Calculated properties

| Formula | Space group | System | Theory | Remark | Result | measured |
|---|---|---|---|---|---|---|
| Ca$_{10}$(PO$_{4}$)$_{6}$Se | P$\bar{3}$ | at T = 300 K | DFT (r2SCAN) | - | lattice thermal conductivity (a) 1.3 W/(m K); lattice thermal conductivity (b) 1.3 W/(m K); lattice thermal conductivity (c) 1.7 W/(m K) | - |
| BiAsSe$_{3}$ | P2$_{1}$/m | - | r2SCAN+SOC | The undoped crystal's own electrons and holes change the coefficient by 10 μV/K or more up to 10¹⁸ per cm³ at 300 K, up to 10¹⁹ at 600 K and up to 10²⁰ at 900 K, and the second set's often at heavier doping and lower temperature too. Those values hang on the gap, and on giving electrons and holes the same relaxation time. r2SCAN usually makes a gap too narrow. HSE06 gives these bands a gap of 0.30 eV | undoped Seebeck coefficient (best conducting, 600 K) 18 μV/K; undoped Seebeck coefficient (best conducting, 900 K) 39 μV/K | - |
| Lu$_{2}$WO$_{6}$ | P2$_{1}$2$_{1}$2$_{1}$ | W antisite on the Lu site ($\mathrm{W_{Lu}}$), Wyckoff position 4a (0.01, 0.1, 0.47) | r2SCAN with HSE06 band edges | further charges may be stable | transition level above valence band (+3/+2) 3.36 eV; transition level below conduction band (+3/+2) 1.60 eV; transition level above valence band (+2/+1) 3.67 eV; transition level below conduction band (+2/+1) 1.29 eV; transition level above valence band (+1/0) 3.91 eV; transition level below conduction band (+1/0) 1.06 eV | - |
| AgCu$_{2}$VSe$_{4}$ | P$\bar{4}$2m | - | HSE06+SOC | - | undoped Seebeck coefficient (a, 900 K) 600 μV/K; undoped Seebeck coefficient (c, 900 K) 837 μV/K | - |
| LaBi$_{3}$S$_{6}$ | P2$_{1}$/m | - | HSE06+SOC | - | undoped conductivity over relaxation time (best conducting, 600 K) 2.3e-05 ×10¹⁸ per Ω m s; undoped conductivity over relaxation time (second, 600 K) 2.2e-05 ×10¹⁸ per Ω m s; undoped conductivity over relaxation time (third, 600 K) 1.6e-05 ×10¹⁸ per Ω m s | - |
| Ba$_{5}$AuI$_{5}$ | C2/m | - | r2SCAN+rVV10 | - | theoretical band gap 0.00 eV | - |
| Ba3Zn | P4/mmm | - | DFT (r2SCAN) | - | volume 49.4 Å³/atom | - |
| Co$_{2}$Rh$_{3}$Pt$_{3}$ | Pmmm | - | DFT (r2SCAN) | - | field gradient's asymmetry (Co) 0.17 | - |
| Ia-3 AgSbF6(110) on F-43m InSb(110) | - | - | r2SCAN+rVV10 with HSE06 band edges | this method missed its lab check | conduction offset (film less substrate) 0.50 eV | - |
| Sc$_{2}$Au | Pnma | - | DFT (r2SCAN) | - | field gradient Vzz (Au) 23.8 ×10²¹ V/m²; field gradient's asymmetry (Au) 0.66; quadrupole coupling size (Au) 315 MHz; highest NQR line (Au) 169 MHz | - |
| TiGe$_{2}$O$_{6}$ | C2/c | Al at the Ge position ($\mathrm{Al_{Ge}}$), at the allowed chemical potentials that minimize its formation energy | r2SCAN with HSE06 band edges | - | formation energy with Fermi level at valence band top (charge +2) 0.10 eV; formation energy with Fermi level at valence band top (charge 0) 2.06 eV; formation energy with Fermi level at valence band top (charge -1) 3.63 eV | - |
| Ba$_{2}$Cu$_{2}$AlF$_{12}$ | P$\bar{1}$ | - | r2SCAN shifted to the HSE06 gap | - | efficiency of an ideal solar cell 0.5 μm thick by direct absorption 6.5 % | - |
| Sm$_{2}$O$_{2}$S | P$\bar{3}$m1 | - | DFT (r2SCAN) | - | formation energy -3.44 eV/atom | formation enthalpy -1747 kJ/mol (powder, average of compiled experimental values) |
| CaGeO3 perovskite | Pnma | interstitial Ca, in the growth that favours it most | r2SCAN with HSE06 band edges | further charges may be stable | formation energy with Fermi level at valence band top (charge +2) 0.98 eV | - |
| TlPd2Se3 | P-3m1 | Pd and Tl on each other's sites, charge: 0 | DFT (r2SCAN) | - | energy to exchange two nearby atoms 2.71 eV | - |
| Sr$_{2}$Ag(BO$_{3}$)$_{2}$ | C2/m | - | r2SCAN shifted to the HSE06 gap | - | direct absorption at 589 nm 45 per μm | - |
| Sr$_{3}$Ag$_{2}$Fe$_{2}$O$_{5}$Se$_{2}$ | I4/mmm | - | r2SCAN+SOC | - | magnetic anisotropy constant -0.25 MJ/m³; magnetic anisotropy energy -0.17 meV per magnetic atom | - |
| Si2N2O | Cmc21 | C on N's site next to O on N's site | DFT (r2SCAN) | C_N–O_N(0) is lower with its parts further apart | binding energy (positive if they attract) (C_N(-1) + O_N(+1) → C_N–O_N(0)) 0.94 eV | - |
| ZnMoTeO$_{6}$ | P2$_{1}$2$_{1}$2 | Mo vacancy ($\mathrm{V_{Mo}}$) | r2SCAN+rVV10 with HSE06 band edges | - | transition level above valence band (+2/+1) 1.30 eV; transition level below conduction band (+2/+1) 2.83 eV; transition level above valence band (+1/0) 1.48 eV; transition level below conduction band (+1/0) 2.65 eV; transition level above valence band (0/-2) 1.57 eV; transition level below conduction band (0/-2) 2.56 eV | - |
| ordered Ge$_{0.75}$Si$_{0.25}$ | P$\bar{4}$m2 | Ge vacancy diffusion, path: the easiest that leads in all three directions | r2SCAN on a learned potential's paths | - | migration barrier in all three directions by its own sites alone 2.42 eV | - |
| PbB4O7 | Pmn21 | Ge on B's site, site 4b at 0.12 0.67 0.49, in the growth that favours it most | r2SCAN with HSE06 band edges | further charges may be stable | formation energy with Fermi level at valence band top (charge +1) -1.09 eV | - |
| MgIn$_{5}$ | Cmmm | - | DFT (r2SCAN) | - | energy above hull 26 meV/atom | - |
| Ge2SiAs3 | C2/m | interstitial H | DD-RSH-CAM | - | transition level above valence band (+1/-1) 0.73 eV; transition level below conduction band (+1/-1) 0.38 eV | - |
| AgHgNiF$_{6}$ | C2/c | - | r2SCAN+U | - | field gradient's asymmetry (Ag) 0.26; field gradient Vzz (Hg) -27.9 ×10²¹ V/m²; field gradient's asymmetry (Hg) 0.63; quadrupole coupling size (Hg) 261 MHz; highest NQR line (Hg) 139 MHz | - |
| H-terminated diamond(001) with a titanium silicon carbide overlayer | - | - | DFT (r2SCAN) | - | interface energy 0.64 J/m² | - |
| Ba$_{3}$Ir$_{4}$Ge$_{4}$ | I$\bar{4}$3m | 193Ir Mössbauer spectrum | DFT (r2SCAN) | - | quadrupole splitting (Ir) -0.41 mm/s; field gradient Vzz (Ir) -2.66 ×10²¹ V/m²; field gradient's asymmetry (Ir) 0.00 | - |
| 4H-SiC | P63mc | Al on Si's site next to B on C's site | DFT (r2SCAN) | - | binding energy (positive if they attract) (Al_Si(-1) + B_C(0) → Al_Si–B_C(-1)) 0.20 eV; binding energy (positive if they attract) (Al_Si(-1) + B_C(-1) → Al_Si–B_C(-2)) -1.02 eV | - |
| half-Heusler TbPtSb | - | Tb vacancy ($\mathrm{V_{Tb}}$) | hybrid DFT (HSE06) | 4f levels left out | transition level above valence band (0/-1) 0.01 eV; transition level below conduction band (0/-1) 0.80 eV; transition level above valence band (-1/-2) 0.05 eV; transition level below conduction band (-1/-2) 0.77 eV; transition level above valence band (-2/-3) 0.11 eV; transition level below conduction band (-2/-3) 0.70 eV | - |
| Sr$_{3}$Te$_{2}$S | P$\bar{3}$m1 | - | HSE06+SOC | - | undoped conductivity over relaxation time (900 K) 1.1e-05 ×10¹⁸ per Ω m s | - |
| BaNbSbO6 | P-31c | Sb on Nb's site, in the growth that favours it most | r2SCAN with HSE06 band edges | Its formation energy is below zero at every Fermi level, so either the crystal takes up this defect in bulk, or a competing phase that would limit it isn't listed | formation energy with Fermi level in mid gap -0.49 eV | - |
| CoRh$_{6}$Ga | C2/m | - | r2SCAN+SOC | - | magnetic anisotropy constant 0.91 MJ/m³; magnetic anisotropy energy 0.62 meV per magnetic atom | - |
| YAl7N8 | Cm | interstitial N | r2SCAN with HSE06 band edges | - | transition level above valence band (+3/+2) 0.02 eV | - |